First-principles data

## V11S20 (space group C2/m)
DFT-r2SCAN results
remark: the magnetic order is undecided
site magnetic moment (max.): 1.61 Bohr magnetons
magnetic polarization J: 0.25 T
Fermi-level spin polarization magnitude: 100 %
min(E_non-FM) − EFM: 1 meV per magnetic atom

## AlFe2B2 (space group No. 127)
DFT-r2SCAN results
site magnetic moment (max.): 1.56 Bohr magnetons
magnetic polarization J: 0.79 T
Fermi-level spin polarization magnitude: 85 %
min(E_non-FM) − EFM: 20 meV per magnetic atom
expt.: AlFe2B2 (Cmmm): ordered moment 1.22 μB (for Fe, 5 K, SQUID saturation magnetization per Fe atom); FeAl0.5B (alloy, Cmmm): saturation moment per atom 0.488 μB (5 K, SQUID saturation magnetization)

## ZnV (space group No. 129)
DFT-r2SCAN results
site magnetic moment (max.): 1.06 Bohr magnetons
magnetic polarization J: 0.00 T
Fermi-level spin polarization magnitude: 0.00 %
min(E_non-FM) − EFM: -25 meV per magnetic atom

## Mo2HfO6 (space group No. 14)
r2SCAN+U results
site magnetic moment (max.): 1.16 Bohr magnetons
magnetic polarization J: 0.43 T
min(E_non-FM) − EFM: 22 meV per magnetic atom